{"compound": "bismuth antimonate (BiSbO4)", "space_group": "Cmmm", "system": "(010) surface, 3.7-Å-thick slab", "method": "PBE+D4", "electron affinity [eV]": 5.6}
{"compound": "MoWTe4", "space_group": "Pmma", "method": "rev-vdW-DF2", "remark": "without LO-TO splitting", "top optical phonon [cm⁻¹]": 276}
{"compound": "nickel monosilicide (NiSi)", "space_group": "Pmmn", "system": "(001) surface, 14.0-Å-thick slab", "method": "DFT (r2SCAN)", "work function [eV]": 4.6, "observed": "NiSi (Pnma): work function 4.82 eV"}
{"compound": "Ta3NbO10", "space_group": "Pm", "method": "DFT (r2SCAN)", "energy of mixing from Ta2O5 and Nb2O5 in the Pbam structure [meV/atom]": 0.743}
{"compound": "Si3Ge2Sn", "space_group": "P3m1", "system": "germanium-site bismuth (next to 4 Si), +1% biaxial strain in the (0001) plane (indexed on the ordered cell), 1 in 8", "method": "WC", "calculated gap between filled and empty levels [eV]": 0.000}
{"compound": "Ga2AlAs3", "space_group": "P3m1", "system": "(11-20) surface, 8.0-Å-thick slab", "method": "DFT (LDA)", "ionization potential [eV]": 5.2}
{"compound": "Ga2GeSiO7", "space_group": "Cm", "method": "DFT (r2SCAN)", "remark": "doubtful", "hole mass (harmonic mean over directions) [m_e]": 2.104}
{"compound": "ZrHfSe2Te2", "space_group": "C2/m", "system": "two-dimensional crystal, 2 ML", "method": "PBE+D3(BJ)", "mean distance to the nearest neighbour [Å]": 2.743, "height between the outermost atoms [Å]": 10.24, "mean spacing of the layers [Å]": 6.457}
{"compound": "willemite-II silicon nitride", "space_group": "I-43d", "method": "PBE0+D4", "calculated widest gap near the Fermi level [eV]": 6.278, "calculated gap between filled and empty levels [eV]": 6.278, "observed": "Si3N4 (amorphous): band gap 5.0 eV (298 K)"}
{"compound": "Mg3H4Se5", "space_group": "P-3m1", "method": "PBE+D3(BJ)", "lattice constant a [Å]": 4.064, "lattice constant c [Å]": 15.12}
{"compound": "SnMg2GeO6", "space_group": "R3", "system": "tin-site boron, on 1 of 4 sublattice sites", "method": "DFT (PBE)", "net spin moment of the cell [μB]": 0.999, "largest spin moment on one atom [μB]": 0.216}
{"compound": "CsCl-type rubidium iodide", "space_group": "Pm-3m", "method": "r²SCAN+D4", "calculated smallest direct gap [eV]": 4.568, "observed": "RbI (rocksalt, Fm-3m): band gap 6.1 eV"}
{"compound": "MoGeSi", "space_group": "I4mm", "system": "(110) surface, 6.9-Å-thick slab", "method": "DFT (PBEsol)", "mean distance to the nearest neighbour [Å]": 2.564, "distance between the film's outermost nuclei [Å]": 4.838, "shortest distance between two atoms [Å]": 2.510}
{"compound": "Na2PdC2", "space_group": "P-3m1", "system": "As substituting for C, 1 in 12", "method": "DFT (r2SCAN)", "calculated widest gap near the Fermi level [eV]": 0.738, "calculated gap between filled and empty levels [eV]": 0.000, "observed": "undoped Na2PdC2 (P-3m1): smallest direct gap 2.09 eV (powder, diffuse reflectance)"}
{"compound": "rock salt zinc oxide", "system": "(110) surface, 12.1-Å-thick slab", "method": "DFT (r2SCAN)", "ionization potential [eV]": 5.3, "observed": "ZnO (P63mc): ionisation energy 7.82 eV (photoemission threshold)"}
{"compound": "SnGe", "space_group": "Fmmm", "system": "germanium-site zinc, biaxial ε∥ = +3% on (001), 6.25% Zn", "method": "DFT (LDA)", "remark": "doubtful", "density of states within about 0.4 eV of the Fermi level [states/eV per atom]": 0.456}
{"compound": "HfTiSi2", "space_group": "Pmn21", "system": "Zr substituting for Ti, 25% Zr", "method": "vdW-DF2", "density of states within about 0.4 eV of the Fermi level [states/eV per atom]": 0.338}
{"compound": "Al2AsBi", "space_group": "R3m", "system": "(11-20) surface, 6.4-Å-thick slab", "method": "PBE+D3(BJ)", "remark": "doubtful: it includes the strain energy of another functional's geometry", "surface energy [J/m²]": 0.7}
{"compound": "NiRuGe2", "space_group": "P21", "method": "DFT (PBE)", "volume [Å³ per atom]": 14}
{"compound": "Ti3ZrO8", "space_group": "Pm", "method": "PW91", "calculated widest gap near the Fermi level [eV]": 2.789, "calculated gap between filled and empty levels [eV]": 2.789}
{"compound": "InAlB4N6", "space_group": "Cm", "method": "PET-MAD-S 1.6 (machine-learned potential)", "volume [Å³ per atom]": 10}
{"compound": "Fe2Cr3", "space_group": "C2/m", "method": "PET-OMat-S (machine-learned potential)", "shear modulus (Hill average) [GPa]": 96.48, "Young's modulus (Hill average) [GPa]": 240.2, "Poisson's ratio (Hill average)": 0.245, "longitudinal speed of sound in a polycrystal [km/s]": 6.051, "transverse speed of sound in a polycrystal [km/s]": 3.518, "elastic Debye temperature [K]": 516.3}
{"compound": "HSnPO3", "space_group": "Cc", "method": "HSE06@PBE", "calculated band gap [eV]": 4.3}
{"compound": "SnSc2PbO6", "space_group": "R3", "method": "SevenNet-0 (machine-learned potential)", "shear modulus (Hill average) [GPa]": 52.08, "Young's modulus (Hill average) [GPa]": 138.2, "elastic constant C11 [GPa]": 225.7, "elastic constant C12 [GPa]": 114.7, "elastic constant C13 [GPa]": 86.98, "elastic constant C33 [GPa]": 182.9}
{"compound": "manganese sulfide (MnS)", "space_group": "I-4m2", "system": "neutral nitrogen at an interstitial site, 32-atom simulation cell", "method": "DFT (r2SCAN)", "calculated widest gap near the Fermi level [eV]": 0.411, "calculated gap between filled and empty levels [eV]": 0.286}
{"compound": "VGaMg2P4", "space_group": "I-4", "system": "neutral vanadium-on-magnesium antisite (site 1 of 2), 32-atom supercell, referenced to the pure elements", "method": "MACE-MPA-0 (machine-learned potential)", "defect formation energy [eV]": 0.9}
{"compound": "anatase-type zirconia", "system": "(001) surface, 13.5-Å-thick slab", "method": "DFT (PBE)", "electron affinity [eV]": 2.8, "observed": "ZrO2 (phase not stated): electron affinity 2.07 eV"}
{"compound": "MoCr", "space_group": "Pm-3m", "method": "DFT (LDA)", "remark": "doubtful", "calculated band gap [eV]": 0.0}
{"compound": "NiCuAl3", "space_group": "P3m1", "system": "(11-20) surface, 6.1 Å film", "method": "DFT (PBEsol)", "work function [eV]": 4.6}
{"compound": "dibarium silicide (Ba2Si)", "space_group": "Fm-3m", "method": "DFT (PBEsol)", "remark": "doubtful: it includes the strain energy of another functional's geometry", "energy of formation [eV per atom]": -0.3, "observed": "Ba2Si (Pnma): formation enthalpy -107 kJ/mol (powder, Knudsen effusion vapour pressures)"}
{"compound": "manganese (Mn)", "space_group": "Fm-3m", "system": "(001) surface, 13.8-Å-thick slab", "method": "DFT (PBE)", "remark": "doubtful: it includes the strain energy of another functional's geometry", "surface energy [J/m²]": 3.3}
{"compound": "TiCo", "system": "(110)-oriented slab, ~12 Å thick", "method": "DFT (PBE)", "density of states within about 0.2 eV of the Fermi level [states/eV per atom]": 0.973}